According to r²SCAN+U, the cadmium manganese oxide Cd2Mn3O8 (C2/m) has an average vibrational frequency of the cadmium atoms of 134 cm-1, an average vibrational frequency of the manganese atoms of 342 cm-1 and an average vibrational frequency of the oxygen atoms of 468 cm-1.
According to r²SCAN+U, rhombohedral BiFeO3 (R3c) has an average vibrational frequency of the bismuth atoms of 97 cm-1, an average vibrational frequency of the iron atoms of 248 cm-1 and an average vibrational frequency of the oxygen atoms of 380 cm-1.
At the r2SCAN level, KH2PO3S (Cm) shows an average vibrational frequency of the potassium atoms of 106 cm-1, an average vibrational frequency of the hydrogen atoms of 1561 cm-1, an average vibrational frequency of the phosphorus atoms of 564 cm-1, an average vibrational frequency of the oxygen atoms of 489 cm-1 and an average vibrational frequency of the sulfur atoms of 234 cm-1.
At the r²SCAN+U level, the magnesium manganese fluoride Mg2MnF6 (P-31m) shows an average vibrational frequency of the magnesium atoms of 357 cm-1, an average vibrational frequency of the manganese atoms of 194 cm-1 and an average vibrational frequency of the fluorine atoms of 301 cm-1.
At the r²SCAN+rVV10 level, the sodium zinc bromide Na2ZnBr4 (Pnma) shows an average vibrational frequency of the sodium atoms of 147 cm-1, an average vibrational frequency of the zinc atoms of 150 cm-1 and an average vibrational frequency of the bromine atoms of 97 cm-1.
At the r2SCAN level, the ruthenium titanium germanide Ru2TiGe (Fm-3m) shows a ⟨ω_ph⟩ of 209 cm-1, a first-moment Debye temperature of 401 K, a maximum phonon gap of 0 cm-1, a zero-point vibrational energy of 38.9 meV/atom and a specific heat at constant volume at 298 K of 0.283 J g⁻¹ K⁻¹. In experiments on it, the Debye temperature is 487 K (polycrystal, calorimetric, low-temperature heat capacity).
According to r2SCAN, CuLa3O2S3 (Pnma) has an average vibrational frequency of the lanthanum atoms of 126 cm-1, an average vibrational frequency of the copper atoms of 118 cm-1, an average vibrational frequency of the oxygen atoms of 363 cm-1 and an average vibrational frequency of the sulfur atoms of 219 cm-1.
At the r2SCAN level, laurionite-type PbOHBr shows an average vibrational frequency of the lead atoms of 66 cm-1, an average vibrational frequency of the oxygen atoms of 358 cm-1, an average vibrational frequency of the hydrogen atoms of 1587 cm-1 and an average vibrational frequency of the bromine atoms of 76 cm-1.